First-principles data

Task: estimate the r2SCAN result for LuTaP₂ (No. 194).
Answer: net magnetization 0.0 Bohr magnetons per atom

Q: What does r2SCAN, intrinsic part, bands filled at 300 K give for Sb₄As₃Se (No. 6)?
A: The r²SCAN intrinsic SHC for a spin current polarized along its flow direction is 348 ħ/e S/cm and the spin Hall conductivity (r2SCAN) is 256 ħ/e S/cm.

Task: estimate the r2SCAN+rVV10 result for Sn₅S (No. 51).
Answer: density 5.10 g/cc, cohesive energy Ec 3.45 eV/atom and electronic DOS g(EF) 0.033 per eV per atom

Q: What does r2SCAN+D4 give for the (0001) surface of Bi2GeSe4 (R-3m)?
A: The ionisation energy is 5.9 eV.

Q: What does r2SCAN give for Mg₄RhPd (No. 123)?
A: The r2SCAN electron-phonon resistivity at 300 K in the lowest-resistivity direction, including any SOC correction is 5.93 uOhm cm.

Q: What does HSE06 give for Zn₃Be₂S₅ (No. 5)?
A: The net magnetization is 0.0 Bohr magnetons per atom.

Task: estimate the r2SCAN+U result for Ni₅O₈ (No. 12) (remark: without scattering by spins).
Answer: κph,a (300 K, r2SCAN+U BTE) 21.41 W/m·K, b-axis κL at 300 K from the phonon BTE with r2SCAN+U 46.10 W/m·K, r²SCAN+U Boltzmann transport lattice thermal conductivity κ_lat along [001] at 300 K 44.59 W/m·K, maximum directional κL at 300 K from the r2SCAN+U phonon Boltzmann transport equation 46.10 W/m·K and average lattice thermal conductivity of the isotopically pure crystal at 300 K (BTE, r2SCAN+U) 39.03 W/m·K

Q: What does r2SCAN+rVV10 give for GaSn₂Bi (No. 122)?
A: The ΔEf is 0.1 eV/atom.

Q: What does r2SCAN+rVV10 give for Zn₆GaAlSb₄Te₅ (No. 4)?
A: The density is 5.41 g/cc, the formation energy with respect to competing phases is 41 meV atom⁻¹ and the cohesive energy Ec is 2.72 eV/atom.

Q: What does r2SCAN give for the (100) surface of Rb2Ba2Mg7Ga4F24 (Fd-3m) (remark: perhaps lowered by a distortion)?
A: The specific surface energy is 0.5 J/m².

Task: estimate the r2SCAN result for the (01-11) surface of TaMo₂ (No. 164).
Answer: WF 4.6 eV

Task: estimate the r2SCAN result for Be2SnGeP4 (I-4).
Answer: net magnetization 0.0 Bohr magnetons per atom

Q: What does r2SCAN give for PbSnSbO₆ (No. 149)?
A: The average volume per atom is 14 A^3/atom.

Task: estimate the r2SCAN's bands fitted to HSE06's (with spin-orbit coupling) result for SrPt₂As₂ (No. 14) (temperature: 600, bands: hse06, carriers: electrons, doping: 19).
Answer: electronic band gap used (HSE06 hybrid functional, spin-orbit effects included) 0.69 eV

Task: estimate the HSE06 result for Cu₂SiS₃ (No. 36).
Answer: calculated minimum vertical gap between the valence and conduction bands 2.73 eV, density 3.89 g/cc and formation energy with respect to competing phases -28 meV atom⁻¹
In experiments on Cu2SiS3 (Cmc21), the density is 3.81 g/cm³ (high-temperature form). In experiments on Cu2SiS3 (Cc), the band gap is 2.56 eV (powder).

Task: estimate the linear response in r2SCAN result for NbW2C3 (P-6m2).
Answer: r2SCAN electron-phonon coupling strength 0.53